DFT results

## ZnIn4Se5 (space group P-3m1)
DFT-r2SCAN results
total magnetic moment per atom: 0.00 μ_B/atom

## NaScSe (space group P4/nmm)
r2SCAN+rVV10 results
total magnetic moment per atom: 0.00 μ_B/atom

## LaTa3O6 (space group P6322, no. 182)
DFT-HSE06 results
remark: without LO-TO splitting
highest Γ-point phonon frequency: 694 1/cm

## Co3IrGe3Sb6Te3 (space group R-3, no. 148), (21-31) surface plane, NM calculation
DFT-r2SCAN results
remark: may be polar
E_surf: 0.97 J m⁻²

## ZnHfO3 (space group R-3c, no. 167)
r2SCAN with the gap of HSE06, with independent particles results
k_film(193 nm): 0.19
n_film(193 nm): 2.67

## Zn2GeP2Se (space group I-4m2, no. 119)
DFT-HSE06 results
computed minimum direct band gap: 1.24 eV

## Pd4Si (space group Cmmm, no. 65)
anisotropic Eliashberg theory in r2SCAN results
superconducting transition temperature from anisotropic Eliashberg theory in r2SCAN, including any correction for spin-orbit coupling: 0.0 K

## K2Zn3Sn2Sb6 (space group I-43m), temperature: 600, bands: hse06, carriers: holes, doping: 19
AMSET without the carriers' screening of phonons (r2SCAN's bands fitted to HSE06's, with spin-orbit coupling) results
fraction of hole scattering due to polar phonons in the pure crystal at 600 K: 74 %
hole POP scattering rate at 600 K (undoped crystal): 52.5 per ps
electrical conductivity σ computed with AMSET for 10¹⁹ cm⁻³ hole doping at 600 K: 58 S/cm
Seebeck coefficient calculated with AMSET at 600 K and a hole concentration of 10¹⁹ cm⁻³: 502 μV K⁻¹

## tetragonal PbWO4, temperature: 900, bands: hse06, carriers: electrons, doping: 19
AMSET without the carriers' screening of phonons (r2SCAN's bands fitted to HSE06's, with spin-orbit coupling) results
μe (AMSET, 900 K): 1 cm²/(V s)
AMSET-calculated n-type mobility at 900 K along the axis with the second-highest mobility: 2 cm²/(V s)
fraction of electron scattering due to polar phonons in the pure crystal at 900 K: 100 %
electron POP scattering rate at 900 K (undoped crystal): 1033.7 per ps
AMSET carrier mobility at an n-type doping level of 10¹⁹ cm⁻³ and T = 900 K: 1 cm²/(V s)
electrical conductivity at an electron concentration of 10¹⁹ cm⁻³ and 900 K (AMSET): 2 S/cm

## Heusler ScAg2In
Meep, on r2SCAN results
image contrast of the mask's dense lines: 94.1 %
reticle-induced offset in best focus between two pitches: 12.5 nm

## CuGaGe2P4 (space group Pc, no. 7)
r2SCAN+rVV10 results
total magnetic moment per atom: 0.00 μ_B/atom

## Cs4Ta2S11 (space group Pca21)
the Bethe-Salpeter equation (on r2SCAN's bands) results
lowest singlet exciton binding energy from the Bethe–Salpeter equation: 0.967 eV
energy difference ΔE between the first non-dark singlet state and the lowest singlet state: 0.000 meV

## In2Te (space group P4/nmm, no. 129), (211) surface plane
r2SCAN+rVV10 results
E_surf: 0.38 J m⁻²

## 4H-SnSe2
r2SCAN+rVV10 results
ΔEf: -0.44 eV/atom
experiment: SnSe2 (P-3m1): formation enthalpy = -120 kJ/mol (298 K, thermochemical tables)

## HoAlB4 (space group P6/mmm, no. 191)
DFT-r2SCAN results
intrinsic resistivity at 300 K: 12.9 μΩ·cm

## OsBeGe (space group Fdd2, no. 43)
DFT-r2SCAN results
ΔEf: -0.19 eV/atom